First-principles data

Q: What does DFT-LDA give for hexagonal intermetallic LaHg2 in P6/mmm?
A: The density of states within about 0.2 eV of the Fermi energy is 0.660 states/eV per atom and the average vF is 5.686 10⁵ m/s.

Q: What does RPBE give for hexagonal VTaCO in P-6m2?
A: The density of states within about 0.2 eV of the Fermi energy is 0.659 states/eV per atom and the average vF is 3.091 10⁵ m/s.

Q: What does DFT (r2SCAN) give for tetragonal lanthanum iridium silicide LaIrSi3 in I4mm?
A: The density of states within about 0.2 eV of the Fermi energy is 0.305 states/eV per atom, the Drude plasma energy ħω_p averaged over directions is 4.055 eV, the in-plane Drude plasma frequency is 4.045 eV, the ωp ∥ c is 4.075 eV, the bulk resistivity × MFP, directional mean is 19.25 10⁻¹⁶ Ω m² and the ρ0λ within the basal plane is 19.83 10⁻¹⁶ Ω m².

Task: estimate the DFT (r2SCAN) result for tetragonal intermetallic SrGa4 in I4/mmm.
Answer: density of states within about 0.2 eV of the Fermi energy 0.185 states/eV per atom

Task: estimate the DFT (r2SCAN) result for A15 Ta3Au in Pm-3n.
Answer: density of states within about 0.2 eV of the Fermi energy 1.362 states/eV per atom

Q: What does DFT (r2SCAN) give for Pd (at 20 GPa)?
A: The density of states within about 0.2 eV of the Fermi energy is 1.867 states/eV per atom, the average vF is 3.203 10⁵ m/s, the Drude plasma energy ħω_p averaged over directions is 7.962 eV and the bulk resistivity × MFP, directional mean is 4.119 10⁻¹⁶ Ω m².
In the lab, Pd (Fm-3m) at ambient pressure shows a plasma energy of 6.5 eV (crystalline, Drude range up to 0.16 eV, damping 0.16 eV, optical).

Q: What does DFT-LDA give for SnSi3 in P3m1 (on the lattice of GeSi3) (remark: doubtful)?
A: The density of states within about 0.2 eV of the Fermi energy is 0.089 states/eV per atom.

Task: estimate the DFT (r2SCAN) result for tetragonal intermetallic TaNbMo in I4mm.
Answer: density of states within about 0.2 eV of the Fermi energy 0.891 states/eV per atom, average vF 5.104 10⁵ m/s, Drude plasma energy ħω_p averaged over directions 6.922 eV, in-plane Drude plasma frequency 7.493 eV, ωp ∥ c 5.610 eV and bulk resistivity × MFP, directional mean 6.835 10⁻¹⁶ Ω m²

Task: estimate the DFT-LDA result for cubic intermetallic Ru3Al in Fm-3m.
Answer: density of states within about 0.2 eV of the Fermi energy 1.299 states/eV per atom, average vF 1.798 10⁵ m/s and largest local spin magnetic moment μ_spin 0.009 μB

Task: estimate the RPBE result for rock-salt ScS (+1% biaxial strain parallel to (111)).
Answer: density of states within about 0.2 eV of the Fermi energy 0.573 states/eV per atom, average vF 6.776 10⁵ m/s, Drude plasma energy ħω_p averaged over directions 6.255 eV, in-plane Drude plasma frequency 6.252 eV, ωp ∥ c 6.261 eV and bulk resistivity × MFP, directional mean 9.095 10⁻¹⁶ Ω m²

Q: What does DFT (r2SCAN) give for rock-salt YSe in Fm-3m (+1% biaxial strain in the (001) plane)?
A: The density of states within about 0.2 eV of the Fermi energy is 0.498 states/eV per atom, the average vF is 8.426 10⁵ m/s, the Drude plasma energy ħω_p averaged over directions is 6.371 eV, the in-plane Drude plasma frequency is 6.339 eV, the ωp ∥ c is 6.436 eV and the bulk resistivity × MFP, directional mean is 10.86 10⁻¹⁶ Ω m².

Q: What does PBEsol+D3(BJ) give for α-Sn (+1% biaxial strain parallel to (001))?
A: The density of states within about 0.2 eV of the Fermi energy is 0.072 states/eV per atom.

Q: What does DFT (PBE) give for HfTiN in Pmn21?
A: The density of states within about 0.2 eV of the Fermi energy is 0.449 states/eV per atom.

Task: estimate the DFT (PBEsol) result for Ti2AlC MAX phase in P63/mmc (+1% biaxial strain in the (0001) plane).
Answer: density of states within about 0.2 eV of the Fermi energy 0.331 states/eV per atom, E(ε) − E(0) 2.960 meV/atom and mean in-plane normal stress in the tension-positive convention 3.440 GPa

Task: estimate the DFT (r2SCAN) result for tetragonal intermetallic TaWMo in I4mm.
Answer: density of states within about 0.2 eV of the Fermi energy 0.357 states/eV per atom, average vF 8.240 10⁵ m/s, Drude plasma energy ħω_p averaged over directions 6.757 eV, in-plane Drude plasma frequency 7.000 eV, ωp ∥ c 6.243 eV and bulk resistivity × MFP, directional mean 9.885 10⁻¹⁶ Ω m²

Q: What does AM05 give for rhombohedral sodium titanium selenide NaTiSe2 in R-3m (constrained to the NaTiS2 lattice)?
A: The density of states within about 0.2 eV of the Fermi energy is 0.528 states/eV per atom and the average vF is 3.624 10⁵ m/s.

Task: estimate the DFT-LDA result for tetragonal intermetallic RhIrAl2 in P4/mmm (constrained to the RhNiAl2 lattice).
Answer: density of states within about 0.2 eV of the Fermi energy 0.228 states/eV per atom and average vF 4.861 10⁵ m/s

Q: What does PW91 give for K in Im-3m?
A: The density of states within about 0.2 eV of the Fermi energy is 0.736 states/eV per atom, the average vF is 8.356 10⁵ m/s, the Drude plasma energy ħω_p averaged over directions is 4.223 eV and the bulk resistivity × MFP, directional mean is 21.82 10⁻¹⁶ Ω m².
Measurements on it find a plasma energy of 3.94 eV (from optical plasma edge, core polarisation neglected).

Task: estimate the DFT (PBE) result for 1T-PdTe2.
Answer: density of states within about 0.2 eV of the Fermi energy 0.495 states/eV per atom and average vF 6.298 10⁵ m/s

Q: What does AM05+SOC give for NaIn in Fd-3m?
A: The density of states within about 0.2 eV of the Fermi energy is 0.244 states/eV per atom and the average vF is 7.113 10⁵ m/s.

Q: What does DFT (PBE) give for cubic ScN?
A: The density of states within about 0.2 eV of the Fermi energy is 0.020 states/eV per atom, the Voigt–Reuss–Hill shear modulus is 159.2 GPa, the E_VRH is 378.4 GPa, the elastic stiffness c11 is 398.1 GPa, the elastic stiffness c12 is 104.8 GPa and the elastic stiffness c44 is 168.1 GPa.

Q: What does DFT (PBE) give for hexagonal close-packed Li?
A: The density of states within about 0.2 eV of the Fermi energy is 0.487 states/eV per atom, the average vF is 7.744 10⁵ m/s, the Drude plasma energy ħω_p averaged over directions is 6.580 eV, the in-plane Drude plasma frequency is 6.590 eV, the ωp ∥ c is 6.559 eV and the bulk resistivity × MFP, directional mean is 9.554 10⁻¹⁶ Ω m².
Measurements on Li (Im-3m) find a plasma energy of 6.4 eV (by fitting optical data) and a plasma energy of 6.4 eV (Drude fit to optical data).

Q: What does DFT (r2SCAN) give for CaNi2P2 in I4/mmm?
A: The density of states within about 0.2 eV of the Fermi energy is 0.418 states/eV per atom, the Drude plasma energy ħω_p averaged over directions is 4.703 eV, the in-plane Drude plasma frequency is 4.380 eV, the ωp ∥ c is 5.290 eV, the bulk resistivity × MFP, directional mean is 12.23 10⁻¹⁶ Ω m² and the ρ0λ within the basal plane is 13.65 10⁻¹⁶ Ω m².

Task: estimate the DFT (PBEsol) result for B2 MgAg (+2.4% biaxial (110) strain at constant perpendicular cell length).
Answer: density of states within about 0.2 eV of the Fermi energy 0.287 states/eV per atom, average vF 12.62 10⁵ m/s, Drude plasma energy ħω_p averaged over directions 8.378 eV, bulk resistivity × MFP, directional mean 9.332 10⁻¹⁶ Ω m² and mean in-plane normal stress in the tension-positive convention 3.650 GPa